DFT results

PBE predicts that the tin oxide SnO₂ (P3₂21) (in the TiO₂ lattice) has a bulk elastic modulus of 13 GPa. In the lab, unstrained SnO2 (rutile, P42/mnm) shows a bulk modulus of 203 GPa. r2SCAN predicts that the barium zirconium telluride BaZrTe₃ (P6₃/mmc) has a computed electronic band gap of 0.0 eV. HSE06 gives the zinc telluride ZnTe (F4̄3m) ((111)-plane biaxial strain: +2%, cell clamped out of plane) a computed smallest valence-to-conduction band gap at the same k-point of 1.552 eV. Measurements on unstrained ZnTe (F-43m) find a band gap of 2.3 eV (300 K). LDA predicts that the strontium aluminum niobium oxide Sr₂AlNbO₆ (P4/mmm) (+1.6% equibiaxial strain in (001)) has a volume per atom of 12 Å³/atom. r²SCAN+D3(BJ) predicts that SbGaSe2Te (R3m) has a volume per atom of 26 Å³/atom. PBEsol predicts that TiO2 (P42/nmc) (on the lattice of HfO2) has a computed smallest valence-to-conduction band gap at the same k-point of 2.108 eV. In experiments on unstrained TiO2 (anatase, I41/amd), the smallest direct gap is 3.5 eV. MACE-MPA-0 (machine-learned potential) gives the cadmium mercury zinc selenide CdHgZnSe₃ (Imm2) (-0.75% uniaxial deformation along [100]) a strain energy Es of 0.220 meV atom⁻¹ and an axial stress under uniaxial loading (tensile positive) of -0.332 GPa. PBE predicts that VWO5 (Pmn21) has an electronic DOS in a window of about ±0.4 eV centered on the Fermi energy of 0.175 states/eV per atom and a spin polarization near the Fermi level of 56.05 %. PBEsol predicts that the yttrium scandium vanadium oxide YScV₂O₆ (P3̄m1) has a net magnetization of 0.3 μB per atom. PBE gives PbSrRu2O6 (Imm2) a computed electronic band gap of 0.0 eV. PBE gives ordered In₀.₇₅Ga₀.₂₅P (Cm) (-1.5% equibiaxial strain in (001)) a volume per atom of 25 Å³/atom. r2SCAN predicts that ordered In₀.₇₅Ga₀.₂₅N (Pm) has a volume per atom of 15 Å³/atom. HSE06 predicts that the sodium lithium copper oxide NaLi₂CuO₂ (I4mm) has a computed smallest valence-to-conduction band gap at the same k-point of 4.520 eV. optB88-vdW gives WReS2Se2 (P-6m2) (+0.75% biaxial strain in the (0001) plane) an electronic DOS in a window of about ±0.2 eV centered on the Fermi energy of 0.509 states/eV per atom and a direction-averaged in-plane stress σip (positive for tension) of 1.176 GPa. rev-vdW-DF2 predicts that paraelectric SbSI (+2.4% uniaxial deformation along [010]) has a volume per atom of 30 Å³/atom. In experiments on unstrained SbSI (Pnma), the volume is 29.73 Å³/atom (diffraction). PBE predicts that YSi₂VO₈ (I4̄m2) (remark: doubtful) has a mh* (harmonic average over directions) of 2.511 m_0. LAK predicts that HfPtTe4 (P2/m) (at 4 GPa) has an electronic DOS in a window of about ±0.2 eV centered on the Fermi energy of 0.295 states/eV per atom. CHGNet 0.3.0 (machine-learned potential) gives K2Br3 (R-3c) (at 2 GPa) a volume per atom of 33 Å³/atom. SevenNet-0 (machine-learned potential) gives ordered GaP₀.₅As₀.₂₅Sb₀.₂₅ (Amm2) (+3% uniaxial deformation along [100]) a volume per atom of 24 Å³/atom. PET-OMat-S (machine-learned potential) gives the gallium aluminum nitride Ga₅AlN₆ (Cm) a formation energy of -0.7 eV atom⁻¹. PBE gives ordered W₀.₅Mo₀.₅O₃ (P4/nmm) (5 GPa) (remark: doubtful: the gap is so narrow that the bands may be inverted) a mh* (harmonic average over directions) of 1.563 m_0. PBEsol predicts that the potassium zinc phosphide K₄ZnP₂ (R3̄m) (remark: without LO-TO splitting) has a highest Γ-point phonon frequency of 414 cm-1. When it is measured, the highest zone-centre phonon is 415 cm⁻¹ (powder, far-infrared absorption). PBEsol predicts that GaAlN2 (P3m1) has a second-order elastic constant C33 of 382.6 GPa, a second-order elastic constant C44 of 97.52 GPa, a Hill-averaged Poisson ratio of 0.259, a Vickers hardness (empirical model) of 17.05 GPa, a vL (polycrystal) of 8.551 km s⁻¹ and a polycrystalline transverse sound velocity of 4.880 km s⁻¹. GW (G0W0 from PBE) predicts that MoSTe (R3m) has a computed smallest valence-to-conduction band gap at the same k-point of 1.815 eV. r2SCAN gives the gallium zinc indium oxide GaZnInO₄ (R3m) an electron effective mass of 0.22 m_0. In experiments on GaZnInO4 (R-3m), the electron mass is 0.2 m_e (Seebeck coefficient against carrier density). PBEsol predicts that Hg4S3Se (P3m1) has a shear modulus (VRH average) of 15.09 GPa, a Hill-averaged Young's modulus of 41.60 GPa, a second-order elastic constant C11 of 78.61 GPa, a second-order elastic constant C12 of 50.33 GPa, a second-order elastic constant C13 of 41.68 GPa and a second-order elastic constant C33 of 90.50 GPa. r2SCAN predicts that ordered W₀.₂₅Mo₀.₇₅ (Cmmm) (-4.5% uniaxial deformation along [010], cell otherwise fixed) has an electronic DOS in a window of about ±0.2 eV centered on the Fermi energy of 0.551 states/eV per atom, a Fermi velocity averaged over the Fermi surface of 7.812 10⁵ m/s and an axial stress under uniaxial loading (tensile positive) of -22.30 GPa. r2SCAN gives Zn5S3Se2 (Cm) an electron effective mass of 0.18 m_0. PBEsol gives BaSnTi2O6 (P4/mmm) a second-order elastic constant C33 of 321.3 GPa, a second-order elastic constant C44 of 90.78 GPa, a Hill-averaged Poisson ratio of 0.276, a vL (polycrystal) of 7.184 km s⁻¹, a polycrystalline transverse sound velocity of 3.994 km s⁻¹ and a θD from the mean sound velocity of 575.1 K. PBEsol predicts that Ga₃As₂Sb (I4̄m2) has a second-order elastic constant C44 of 46.17 GPa, a Hill-averaged Poisson ratio of 0.249, a Vickers hardness (empirical model) of 5.583 GPa, a vL (polycrystal) of 4.523 km s⁻¹, a polycrystalline transverse sound velocity of 2.615 km s⁻¹ and a θD from the mean sound velocity of 297.1 K. GFN1-xTB (tight binding) gives CuPt-ordered Al₀.₅Ga₀.₅As a volume per atom of 23 Å³/atom. PBE predicts that 3C-SiC (-1.5% equibiaxial strain in (111)) has a volume per atom of 10 Å³/atom. Experiment gives unstrained SiC (F-43m) a volume of 10.35 Å³/atom (diffraction).